* Sc5PdGa4 [P4/mmm]: HSE06 cell volume per atom 19 Å^3/atom
* GeSb6S10 [#166]: rev-vdW-DF2 cell volume per atom 24 Å^3/atom
* C6H4S4 [#14], under 3 GPa pressure: r²SCAN+D3(BJ)-ATM cell volume per atom 12 Å^3/atom [measured: C6H4S4 (P21/c) at ambient pressure: volume = 13.96 Å³/atom (150 K, diffraction)]
* MgCu2GeSe4 [#82]: SCAN cell volume per atom 22 Å^3/atom
* SiO2 [P6222], -0.8% uniaxial strain along [0001]: non-SCC DFTB (tight binding) cell volume per atom 13 Å^3/atom [measured: unstrained SiO2 (P6222): volume = 13.23 Å³/atom (diffraction)]
* Gd2BiO2 [I4/mmm], -1% biaxial strain in the (001) plane: r²SCAN cell volume per atom 21 Å^3/atom
* TiFePd2 [#139]: HSE06 cell volume per atom 15 Å^3/atom
* CoAuSn2 [#164]: vdW-DF cell volume per atom 21 Å^3/atom
* Nb [#229], ε_biax = +0.8% in the (110) plane: HSE06 cell volume per atom 18 Å^3/atom [measured: unstrained Nb (Im-3m): volume = 18.56 Å³/atom (diffraction)]
* Y6Ir4AgAu [#139]: r²SCAN cell volume per atom 21 Å^3/atom
* TaRh5 [Cmmm]: HSE06 cell volume per atom 14 Å^3/atom
* TaCo2 [#227], ε_biax = -1.5% in the (001) plane: PET-OMat-S (machine-learned potential) cell volume per atom 12 Å^3/atom [measured: unstrained TaCo2 (Fd-3m): volume = 12.59 Å³/atom (diffraction)]
* Sc3Co2Ga [#123], ISPIN = 1: BEEF-vdW cell volume per atom 16 Å^3/atom
* LuFeC2 [#129]: PBEsol cell volume per atom 11 Å^3/atom
* Co4Ni [#71], ε_biax = +1% in the (100) plane: PET-OMat-S (machine-learned potential) cell volume per atom 11 Å^3/atom
* Fe7Co5MnNi [#99]: PET-OMat-S (machine-learned potential) cell volume per atom 11 Å^3/atom
* V4TiC5 [R-3m], +1% biaxial strain in the (0001) plane: HSE06 cell volume per atom 9 Å^3/atom
* LiNbO3-type ZnSnO3 [#161]: rigid-ion Morse (force field) cell volume per atom 11 Å^3/atom
* CuAlSSe [#24], ε_biax = +2% in the (010) plane: PBEsol (remark: doubtful: it relaxed to a cell whose proportions differ from the given one's by over 8%) cell volume per atom 20 Å^3/atom
* TiIr [#123]: PET-OMat-S (machine-learned potential) cell volume per atom 15 Å^3/atom [measured: volume = 14.74 Å³/atom (diffraction)]
* Co4CuRhAl2 [#65]: PET-OMat-S (machine-learned potential) cell volume per atom 12 Å^3/atom
* CrFe2Si3 [#65]: r²SCAN cell volume per atom 14 Å^3/atom
* Tl2Cu2ZrSe4 [C2/m], +1% biaxial strain in the (001) plane: PET-MAD-S 1.6 (machine-learned potential) cell volume per atom 24 Å^3/atom
* Pd9InSn2 [#123]: PBEsol cell volume per atom 16 Å^3/atom